Calculated properties

| crystal | space group | case | method | remark | result | experiment |
|---|---|---|---|---|---|---|
| Mo₃Se₅S | - | ultrathin sheet | PBEsol | doubtful: it includes the strain energy of another functional's geometry | ΔE_mix vs. isostructural 2D MoSe₂ and 2D MoS₂ -0.468 meV/atom | - |
| α-germanium selenide | #62 | neutral Se vacancy, 32 atoms per supercell | HSEsol | - | calculated largest gap near EF 0.977 eV; calculated ε(lowest unoccupied) − ε(highest occupied) 0.977 eV | undoped GeSe (Pnma): band gap 1.0 eV (single crystal, optical absorption) |
| SnPb₂SiCGe₃(010) | #38 | 20.7 Å thick | PBE | doubtful: it includes the strain energy of another functional's geometry | specific surface energy 0.7 J m-2 | - |
| ordered Al₀.₅Ga₁.₅PBr | - | ultrathin sheet | PBEsol | doubtful: the cell and its end members may not have kept one structure | ΔE_mix vs. isostructural 2D Al₂PBr and 2D Ga₂PBr 10.48 meV/atom | - |
| Ru-Ni-Al compound RuNiAl₂ | #123 | (110) surface, 4.2 Å thick | PBE | - | DOS within ~0.2 eV of EF 0.845 states/eV per atom | - |
| ThB12 | Fm-3m | - | rVV10 | - | DOS within ~0.4 eV of EF 0.132 states/eV per atom | - |
| tantalum tungsten sulfide (TaWS₄) | #187 | P replacing S (next to 3 Ta), site fraction 1/16 | rev-vdW-DF2 | - | DOS within ~0.4 eV of EF 0.351 states/eV per atom | - |
| CsRb₃WSeO₆ | #143 | - | PBE | doubtful: it includes the strain energy of another functional's geometry | formation energy per atom -1.6 eV/atom | - |
| ordered Al₀.₇₅In₀.₂₅GaO₃ | #164 | - | MACE-MPA-0 (machine-learned potential) | - | Voigt–Reuss–Hill shear modulus 75.43 GPa; VRH-averaged elastic modulus E 199.2 GPa; maximum zone-centre vibrational frequency of the computational cell 689.0 cm-1; isotropic Poisson ratio (VRH) 0.320; longitudinal wave velocity of the polycrystalline aggregate 7.378 km s⁻¹; transverse acoustic velocity vT in polycrystalline form 3.792 km s⁻¹ | - |
| AlSb (aluminum antimonide) | - | (110) surface, 19.6 Å thick | PBE | - | conduction band minimum below the vacuum level 4.2 eV | electron affinity 3.65 eV (single crystal, (110) face, photoelectric threshold minus gap) |
| CoB | Pnma | - | PBEsol | doubtful: the average over energy may be far from the value at the Fermi level itself, and can even change the other way | DOS within ~0.4 eV of EF 0.307 states/eV per atom | - |
| ordered MgGe₀.₅Si₀.₅N₂ | #7 | - | HSE06@PBE | - | calculated largest gap near EF 4.575 eV; calculated ε(lowest unoccupied) − ε(highest occupied) 4.575 eV | - |
| lithium strontium titanium hydride (LiSrTiH₆) | #216 | - | HSE03 | doubtful | calculated largest gap near EF 1.860 eV | - |
| tantalum niobium oxide (TaNbO₅) | #11 | neutral Ta vacancy, 28-atom cell, μi = μi(pure element) | SevenNet-l3i5 (machine-learned potential) | - | E_form 17.3 eV | - |
| ordered GaTe₀.₇₅S₀.₂₅ | #156 | P replacing S, site fraction 1/4 | WC | doubtful: it includes the strain energy of another functional's geometry | substitution energy 1.1 eV | - |
| Ge₂N₂O(110) | #36 | 14.8 Å thick | HSE06@PBE | - | ionization potential (IP) 7.5 eV | - |
| zinc-blende GaP | F-43m | Sb substituting for P, 1 in 27 | HSE06 | - | calculated largest gap near EF 2.268 eV; calculated ε(lowest unoccupied) − ε(highest occupied) 2.268 eV | undoped GaP (F-43m): band gap 2.24 eV (300 K) |
| SnSiO4 | Pmn21 | (100) surface, 5.9 Å film | PBE+D3(BJ) | - | ionization potential (IP) 7.3 eV | - |
| Fe-Ni compound Fe₃Ni₂ | #12 | (110) surface, 11.3 Å thick | PET-OMat-S (machine-learned potential) | - | specific surface energy 2.3 J m-2 | - |
| In₃AsSb₂(11-20) | #156 | 4.5 Å thick | PET-OMAD-S (machine-learned potential) | - | specific surface energy 0.4 J m-2 | - |
| ordered BiSbSe₁.₅Te₀.₅S | #8 | - | HSE06 | - | calculated band gap 0.6 eV | - |
| Ti-Cu-Al-Ni compound Ti₂Cu₁₂AlNi | #42 | - | r2SCAN | - | DOS within ~0.4 eV of EF 0.554 states/eV per atom; alloy formation enthalpy from the Pmm2 parent compounds TiCu₆Al and TiCu₆Ni 1.796 meV/atom | - |
| Fe5PtNi4 | Pmmm | - | MACE-MPA-0 (machine-learned potential) | - | formation energy per atom -0.1 eV/atom | - |
| calcite-type chromium borate | - | neutral O self-interstitial, 40 atoms per supercell | PBE | - | total spin magnetic moment of the cell 24 μB; max. atomic spin moment ms 2.829 μB | - |
| niobium nitride (Nb₂N₃) | #164 | (10-10) surface, 10.4 Å thick | PET-MAD-S 1.6 (machine-learned potential) | - | specific surface energy 2.5 J m-2 | - |
| CoPtGeSi(100) | #4 | 14.4 Å thick | optB86b-vdW | - | DOS within ~0.2 eV of EF 0.569 states/eV per atom | - |
| Ru-Rh-Al compound RuRhAl₂ | #123 | - | SevenNet-0 (machine-learned potential) | - | C44 62.83 GPa | - |
| yttrium lutetium oxide (YLu₃O₆) | #146 | - | PBEsol | - | Voigt–Reuss–Hill shear modulus 70.50 GPa; VRH-averaged elastic modulus E 184.1 GPa; alloy formation enthalpy from the R-3c parent compounds Y₂O₃ and Lu₂O₃ 0.239 meV/atom; isotropic Poisson ratio (VRH) 0.305; longitudinal wave velocity of the polycrystalline aggregate 5.393 km s⁻¹; transverse acoustic velocity vT in polycrystalline form 2.855 km s⁻¹ | - |
| ruthenium niobium oxide (RuNbO₄) | #65 | - | SevenNet-l3i5 (machine-learned potential) | - | volume per atom 11 Å3/atom | - |
| Sc₂BiO₄Br | #123 | - | r2SCAN | - | electron effective mass m* 0.85 m₀ | - |
| ordered ZnSe₀.₅S₀.₅(100) | #31 | 3.9 Å thick | PBE+U | doubtful: it includes the strain energy of another functional's geometry | specific surface energy 0.3 J m-2 | - |
| ordered WS₀.₅Se₁.₅ | #12 | ultrathin sheet, 2-layer-thick film | LDA | - | ionization potential (IP) 5.5 eV | - |